First-principles data

formula & space group & system & method & remark & result & observed \\
\hline
Ni2Fe2N & P4/mmm & - & PBE & - & average DOS within approximately ±0.2 eV of the Fermi level 0.841 states/eV per atom; spin polarisation near the Fermi level -66.86 %; largest on-site spin moment 2.473 Bohr magnetons & - \\
AlB7N6Sb2 & Pm & - & PBE+D3(BJ) & - & heat of formation -0.48 eV per atom & - \\
ZnCoTe2 & P-4m2 & - & WC & - & total magnetic moment per atom 0.00 μB per atom & - \\
Sn3S4Se2 & - & atomically thin sheet & HSE06@PBE & - & calculated energy band gap 1.69 eV & - \\
HfZr3O8 & I4/mmm & - & r2SCAN & - & lattice parameter a 5.082 Å; cell length c 10.16 Å; calculated density 7.342 g cm⁻³; average nearest-neighbour interatomic distance 2.196 Å & - \\
inverse Heusler AlCoMn2 & - & +2.4% biaxial (001) strain at constant perpendicular cell length & PBEsol & doubtful & average nearest-neighbour interatomic distance 2.484 Å; shortest Mn–neighbor distance in the first coordination shell 2.484 Å; maximum first-shell bond length around manganese 2.484 Å & - \\
InScN2 & R-3m & +1.6% biaxial strain parallel to (0001) & PBEsol & - & calculated lowest direct band-gap energy E_dir 2.295 eV & - \\
ReMoW2S8 & Pmm2 & - & rev-vdW-DF2 & - & average DOS within approximately ±0.4 eV of the Fermi level 0.245 states/eV per atom & - \\
Sc2YN3 & I4/mmm & +2.4% biaxial strain parallel to (001) & r2SCAN & - & atomic volume 13.1 Å³ per atom & - \\
BaCaTi2O6 & P4/mmm & - & r2SCAN & - & lattice parameter a 5.564 Å; cell length c 3.919 Å; calculated density 5.052 g cm⁻³; average nearest-neighbour interatomic distance 2.123 Å & - \\
Pd5NiTe6 & P-3m1 & -2.25% uniaxial strain along [0001] & MS2 & - & average DOS within approximately ±0.4 eV of the Fermi level 0.564 states/eV per atom & - \\
L12 FePt3 & Pm-3m & on the lattice of VPt3 & PBEsol & - & average nearest-neighbour interatomic distance 2.735 Å; mean bond length between the Fe site and its 12 nearest neighbours 2.735 Å & - \\
HfMoN2 & P-6m2 & +1.6% biaxial strain in the (10-10) plane & PBEsol & - & atomic volume 10.9 Å³ per atom & - \\
rock salt InN & - & +1.5% biaxial (001) strain at constant perpendicular cell length & PBEsol & doubtful & average DOS within approximately ±0.2 eV of the Fermi level 0.018 states/eV per atom; E_strain 6.529 meV/atom & - \\
ScGe2SbTe5 & P3m1 & under uniaxial strain of +0.5% in the [11-20] direction & PBE0 & - & calculated energy band gap 1.24 eV & - \\
ZrHfO4 & Cmmm & - & PBE & - & energy relative to the C2/m phase -45.57 meV/atom & - \\
cubic perovskite KNiF3 & Pm-3m & - & r2SCAN & - & atomic volume 12.7 Å³ per atom & - \\
PbGe5C6 & P3m1 & - & PET-MAD-S 1.6 (machine-learned potential) & - & atomic volume 12.9 Å³ per atom & - \\
SnTiSe4 & - & atomically thin sheet & rSCAN & - & average DOS within approximately ±0.2 eV of the Fermi level 0.190 states/eV per atom & - \\
PbHfBa2O6 & P4/mmm & -0.75% biaxial strain parallel to (001) & SCAN & - & effective mass of electrons 0.20 m₀ & - \\
GeSi2O6 & C2 & under uniaxial strain of -1% in the [001] direction & PBEsol & - & E_strain 0.415 meV/atom; tension-positive uniaxial stress -0.954 GPa & - \\
Sr2CsAsCl2 & P-6m2 & - & r2SCAN & doubtful: it includes the strain energy of another functional's geometry & heat of formation -1.95 eV per atom & - \\
SiGe & Imm2 & - & r2SCAN & - & atomic volume 21.3 Å³ per atom & - \\
InGa3PAs3 & Pm & - & PBEsol & - & atomic volume 23.3 Å³ per atom & - \\
Zn5MgO6 & Cm & - & PBE & - & effective mass of electrons 0.18 m₀ & - \\
Sc3InN4 & P-6m2 & applied [11-20]–[0001] shear of +2.25% & GW (G0W0@PBE) & - & calculated energy band gap 1.80 eV & - \\
klockmannite CuSe & - & under 2.5 GPa pressure & PBE & - & atomic volume 20.1 Å³ per atom & CuSe (P63/mmc) at ambient pressure: volume 19.31 Å³/atom (diffraction) \\
TiMnO2Br2 & - & atomically thin sheet & PBEsol & doubtful & vacuum work function 5.60 eV & - \\
Ti4FePb2 & I4/mcm & - & PBE & - & largest on-site spin moment 0.210 Bohr magnetons & - \\
CaSi2 & P6/mmm & on the lattice of BaSi2 & WC & - & average DOS within approximately ±0.2 eV of the Fermi level 0.565 states/eV per atom; mean Fermi speed 7.220 10⁵ m/s & - \\
WVS4 & P-6m2 & - & PBE+D3(BJ) & - & calculated density 5.924 g cm⁻³; average nearest-neighbour interatomic distance 2.376 Å; lattice parameter a 3.149 Å; cell length c 11.85 Å; mean bond length between the V site and its 6 nearest neighbours 2.347 Å & - \\
InAl5PAs5 & Cm & - & PBEsol & - & atomic volume 23.3 Å³ per atom & - \\